Calculated properties

Li2Ga5 (P4/mbm) was studied in DFT-r2SCAN, where its volume equals 16.3 Å³/atom. Within rev-vdW-DF2, InGaO2 (P63/mmc) is found to have a volume of 12.9 Å³/atom. tetragonal Pb2CrMoO8 (I-4m2) was studied in MACE-MPA-0 (machine-learned potential), where its volume equals 17.4 Å³/atom. Within DFT-r2SCAN, monoclinic In6PAs5 (Cm) ((100) biaxial strain, ε = -4.5%) is found to have a volume of 26.8 Å³/atom. orthorhombic LiLaCr2O6 (Pmc21) was studied in PBE+U, where its volume equals 11.1 Å³/atom. Within MACE-MPA-0 (machine-learned potential), monoclinic In2GaAlO6 (Cm) (-2.4% axial strain in the [100] direction) is found to have a volume of 11.9 Å³/atom. orthorhombic PdNiGeSi (Pmc21) was studied in DFT-PBEsol, where its volume equals 13.8 Å³/atom. Within DFT-PBEsol, monoclinic Ge3Si3C (Cm) (+1% axial strain in the [001] direction) is found to have a volume of 18.1 Å³/atom. Within DFT (LDA), GeBi2Ga2Te7 (P3m1) (at 1.5 GPa) is found to have a volume of 27.0 Å³/atom. Within PET-OMat-S (machine-learned potential), monoclinic FeCo6Ni (Pm) is found to have a volume of 11.0 Å³/atom. trigonal Al5BSb6 (P3m1) was studied in LAK, where its volume equals 28.9 Å³/atom. Within PET-MAD-S 1.6 (machine-learned potential), diamond cubic Sn (pressurized to 1 GPa) is found to have a volume of 34.8 Å³/atom. As measured, Sn (Fd-3m) at ambient pressure has a volume of 34.19 Å³/atom (diffraction).